First-principles data

ZnGeTeO6 [P312] by r2SCAN => electron band mass 0.28 mₑ
Mg₃Y₃RhSi₂ [P-62m, #189] by PET-OMat-S (machine-learned potential) => elastic constant C44 60.07 GPa, isotropic Poisson ratio (VRH) 0.232, polycrystalline longitudinal sound velocity 5.666 km s⁻¹, speed of sound (shear waves, polycrystal) 3.348 km s⁻¹, Debye characteristic temperature from elastic data 398.5 K
SnCuS₂ [Pmna, #53] by MS-PBEl => atomic volume 20.2 Å³/atom
Lu3Zn2Ga [P4/mmm] by r²SCAN+D3(BJ)-ATM => average DOS within approximately ±0.2 eV of the Fermi level 0.624 states/eV per atom
SnGeSb2Te5 [R3m] by LDA => atomic volume 30.1 Å³/atom
Ba₂PdCu [R3m, #160] by HSE06 => atomic volume 38.0 Å³/atom
CaOCl [C2/m] by r²SCAN+D3(BJ) => cell parameter a 6.174 angstrom, unit-cell parameter b 4.378 angstrom, unit cell dimension c 8.555 angstrom, mass per unit volume 2.633 g cm⁻³, mean nearest-neighbour distance 2.189 angstrom, mean nearest-neighbour (NN) distance of chlorine for a coordination number of 3 2.719 angstrom
ilmenite-type NiTiO₃, -1.5% strain applied along the [0001] axis by r²SCAN+rVV10 (remark: not the ground state) => magnetic moment 0.40 μB/atom [observed: unstrained NiTiO3 (R-3): saturation moment per atom 0.446 μB (in a saturating field, 1.5 K, pulsed-field magnetisation)]
La₃YSe₄ [Pm-3m, #221] by PBEsol => enthalpy of formation -1.96 eV/atom
TaWTi2S8 [P3m1] by rVV10 => elastic constant C33 50.13 GPa, elastic constant C44 5.54 GPa, isotropic Poisson ratio (VRH) 0.301
Zn2CuAl [Cmmm] by PET-OMat-S (machine-learned potential) => enthalpy of formation -0.03 eV/atom
SiP [R-3m, #166], under 4.5 GPa by rev-vdW-DF2 => atomic volume 18.6 Å³/atom [observed: SiP (Cmc21) at ambient pressure: volume 20.64 Å³/atom (293 K, diffraction)]
Rb₂K₂Au₄Se₃S [Imm2, #44] by RS-DDH => calculated E_gap 3.30 eV
Ge₂N₂O [Cmc2₁, #36] by PBEsol => atomic volume 13.9 Å³/atom [observed: volume 13.68 Å³/atom (diffraction)]
Hf₃InB [Pm-3m, #221] by optB88-vdW => enthalpy of formation -0.39 eV/atom
LaMnBiO₆ [P312, #149] by PET-OMat-S (machine-learned potential) (remark: not the ground state) => arithmetic mean of the Voigt and Reuss shear moduli 47.51 GPa, Hill-averaged Young's modulus 126.2 GPa, elastic constant C11 211.8 GPa, elastic constant C12 110.9 GPa, elastic constant C13 83.11 GPa, elastic constant C33 150.6 GPa
InAl5AsSb5 [P3m1] by PBEsol => minimum optical phonon frequency ω_min at the Γ point (imaginary modes negative) 29.97 cm^-1
B₂PSb [R3m, #160] by PBEsol => calculated smallest valence-to-conduction band gap at the same k-point 1.027 eV
Sr2Ir2GaGe [P4mm] by optB86b-vdW => enthalpy of formation -0.57 eV/atom
monoclinic NiP₂ [C2/c, #15] by r2SCAN => mass per unit volume 4.562 g cm⁻³, mean nearest-neighbour distance 2.193 angstrom, cell parameter a 6.462 angstrom, unit-cell parameter b 5.568 angstrom, unit cell dimension c 5.591 angstrom, β angle of the conventional unit cell 119.2 degrees [observed: density 4.576 g/cm³ (x-ray), a = 6.374, b = 5.616, c = 5.629 Å (single crystal, 100 K, single-crystal X-ray diffraction, on the paper's own axes)]
ordered Si₀.₅Sn₀.₅ [Imm2, #44], -3% strain applied along the [001] axis by r2SCAN => cell parameter a 4.269 angstrom, unit-cell parameter b 7.438 angstrom, unit cell dimension c 7.103 angstrom, mass per unit volume 4.323 g cm⁻³, mean nearest-neighbour distance 2.477 angstrom, shortest center-to-vertex distance in the Si coordination polyhedron 2.366 angstrom
Sn₂CGe [P6₃mc, #186] by HSEsol => atomic volume 21.3 Å³/atom
Y₄Se₃SCl₄ [Fmm2, #42] by HSE06+D3 => mass per unit volume 3.697 g cm⁻³, mean nearest-neighbour distance 2.701 angstrom, cell parameter a 8.055 angstrom, unit-cell parameter b 11.08 angstrom, unit cell dimension c 15.42 angstrom, mean nearest-neighbour (NN) distance of sulfur for a coordination number of 4 2.747 angstrom
LiLa₂O₃H [Immm, #71] by mBEEF (remark: doubtful: it includes the strain energy of another functional's geometry) => enthalpy of formation -2.81 eV/atom
L12 CrPt₃, ε_biax = +1.5% in the (001) plane, all other strains zero by PBEsol => magnetic moment 0.66 μB/atom [observed: unstrained CrPt3 (Cu3Au type, Pm-3m): saturation moment per atom 0.545 μB (0 K, ordered state)]
ordered MgS₀.₅Se₀.₅ [R-3m, #166], ε_biax = +1% in the (0001) plane, all other strains zero by RS-DDH => calculated E_gap 3.11 eV
SICl [P1, #1] by r²SCAN+D3(BJ) => atomic volume 34.6 Å³/atom
TiGe [P-6m2, #187], cell parameters taken from SnGe by PBEsol+DMFT => largest screened d-shell local moment in the paramagnetic phase 0.542 μB, largest instantaneous d-shell magnetic moment 1.679 μB, effective mass enhancement 1.406
WNi₃Mg₂ [P4/mmm, #123] by HSE06 => elastic constant C33 176.3 GPa, elastic constant C44 96.88 GPa, isotropic Poisson ratio (VRH) 0.278, polycrystalline longitudinal sound velocity 5.193 km s⁻¹, speed of sound (shear waves, polycrystal) 2.881 km s⁻¹, Debye characteristic temperature from elastic data 403.2 K
NaLuS2 [R-3m] by r2SCAN => static ε_r 12.1
AlN [F-43m], +3% biaxial strain in the (001) plane, other dimensions held by WC => strain energy E_s 23.68 meV/atom, ⟨σ_∥⟩ (tension positive) 11.93 GPa
MgCdSTe [P3m1] by AFQMC => cohesion energy 2.953 eV/atom